crystal; space group; theory; cell volume per atom [Å3/atom]; observed
Sc3PdSi3; Pnma; r2SCAN meta-GGA; 17.3; -
Cs6K3AlSb4; P63/mmc; r2SCAN+rVV10; 42.5; volume 43.50 Å³/atom (diffraction)
Ca3Ti8SnF40; Cm; PBE0; 16.1; -
Sn4SbSe7; Cm; r2SCAN+rVV10; 26.9; -
Zr7Mo16SiO64; C2/m; rev-vdW-DF2; 16.0; -
Cd3BeSe4; P-43m; r2SCAN+rVV10; 25.1; -
Mg4CdFe3P16O48; P-1; r2SCAN+U; 12.2; -
CoNi12Ge3; P4/mmm; DFT-LDA; 10.5; -
Ba4TbO(BO3)3; Cm; r2SCAN meta-GGA; 16.2; -
Rh2Sb; Pnma; r2SCAN+rVV10; 15.9; volume 15.89 Å³/atom (diffraction)
Ti6Zn7; R-3m; r2SCAN meta-GGA; 15.1; -
LuCoAl; Amm2; r2SCAN meta-GGA; 16.7; -
AgCdInS3; Cc; r2SCAN+rVV10; 24.6; -
monoclinic Lu2O3; C2/m; r2SCAN meta-GGA; 12.8; Lu2O3 (I213): volume 14.02 Å³/atom (diffraction)
PbMg2F6; P-31m; r2SCAN+rVV10; 13.7; -
YMg3Ni; P21/m; r2SCAN+rVV10; 21.0; -